First-principles data

* Ti$_4$C$_3$N (Pm$\bar{3}$m): LDA mean density of states in a window of roughly ±0.2 eV centred on E$_F$ 0.216 states/eV per atom
* ordered Ge$_{0.5}$Si$_{0.5}$O$_2$ (Cmmm), -1% [100] uniaxial strain: HSE06@PBE theoretical bandgap energy 4.7 eV
* ordered NiGe$_{0.25}$Si$_{0.75}$ (Pm): PET-OMat-S (machine-learned potential) (remark: without LO-TO splitting) highest-frequency Γ mode without LO–TO splitting 392 1/cm
* ordered Ca$_3$Si$_{0.5}$Ge$_{0.5}$O (Imm2), +1.6% [100] uniaxial strain: PBE first-shell Ge bond distance (max.) 3.624 Å, mean transverse strain ε$_{trans}$ -0.268 %
* KNaH2Te2 (Pm), +3.6% uniaxial strain along [010]: PBE+D3 theoretical minimum direct band gap 2.107 eV
* LuF3 (P-3m1), -2.4% uniaxial strain along [0001]: PBE+D3 (remark: doubtful) softest optical mode frequency at q = 0 (negative if unstable) 90.43 1/cm
* magnesium beryllium zinc sulfide MgBeZn$_2$S$_4$ (R3m): PBEsol unit-cell parameter a 3.743 Å, lattice parameter c 37.05 Å, density ρ 3.240 g/cm^3, average nearest-neighbor distance 2.249 Å, shortest Be–neighbor distance in the first coordination shell 2.077 Å, first-shell Be bond distance (max.) 2.245 Å
* CuAlO2 (R3m): PBE unit-cell parameter a 3.127 Å, lattice parameter c 16.28 Å, density ρ 4.427 g/cm^3, average nearest-neighbor distance 1.837 Å, min. NN distance for Cu 2.021 Å; vs observed: CuAlO2 (rhombohedral, R-3m): density 5.104 g/cm³ (X-ray)
* aluminum phosphide (AlP) (F$\bar{4}$3m), using the AlAs cell parameters: HSE06@PBE theoretical bandgap energy 2.5 eV; vs observed: unstrained AlP (zinc blende, F-43m): band gap 2.43 eV (298 K)
* Hf$_2$Au intermetallic (I4/mmm), biaxial ε$_∥$ = +0.75%, (001) plane: PBE volume 21 Å^3/atom; vs observed: unstrained Hf2Au (I4/mmm): volume 20.19 Å³/atom (diffraction)
* sodium indate (NaInO$_2$) (R$\bar{3}$m): GLLB-SC (remark: doubtful) directional harmonic mean hole mass ⟨1/m$_h$*⟩⁻¹ 2.331 m_e
* Co6SnGeC2 (P4/mmm): PBE (remark: doubtful: it includes the strain energy of another functional's geometry) ΔH$_f$ 0.0 eV per atom
* PbZnS2 (R-3m): SevenNet-l3i5 (machine-learned potential) ΔH$_f$ -0.5 eV per atom
* cadmium magnesium selenide Cd$_2$MgSe$_3$ (P3m1), +4.5% [1$\bar{1}$00] uniaxial strain: PBE effective mass of electrons 0.10 m_e
* strontium scandium tantalum oxide Sr$_2$ScTaO$_6$ (C2/m): SevenNet-0+D3(BJ) (machine-learned potential) (remark: without LO-TO splitting) highest-frequency Γ mode without LO–TO splitting 810 1/cm
* ordered Na$_{1.5}$Li$_{1.5}$Sb (P3m1): GW (G₀W₀@PBE) theoretical minimum direct band gap 1.549 eV
* MgZnO2 (P-4m2), at 10 GPa: r2SCAN+D3(BJ) volume 11 Å^3/atom
* Sc$_2$Hf$_3$C$_4$P (R3m): PBEsol volume 13 Å^3/atom
* indium aluminum oxide InAlO$_3$ (Pm$\bar{3}$m): r²SCAN ΔH$_f$ -2.1 eV per atom
* ordered W$_{0.5}$Mo$_{0.5}$N (P3m1): AM05 ΔH$_f$ -0.3 eV per atom
* CrSe (Fm-3m), at 3 GPa: SevenNet-0 (machine-learned potential) bulk elastic modulus 50 GPa
* tungsten molybdenum silicide WMo$_2$Si$_6$ (C222), biaxial ε$_∥$ = -0.75%, (010) plane: PBE elastic strain energy 2.435 meV/atom, half-trace of the in-plane stress tensor (compression negative) -3.815 GPa
* 2H-barium manganite (P6$_3$/mmc), magnetic moments reversed on every other (0001) plane: LAK (remark: doubtful: it includes the strain energy of another functional's geometry) ΔE vs. FM start -115.0 meV per Mn atom
* Au$_3$In$_4$Sn$_2$ intermetallic (P$\bar{3}$m1), +2.25% [0001] uniaxial strain: PBE mean density of states in a window of roughly ±0.2 eV centred on E$_F$ 0.381 states/eV per atom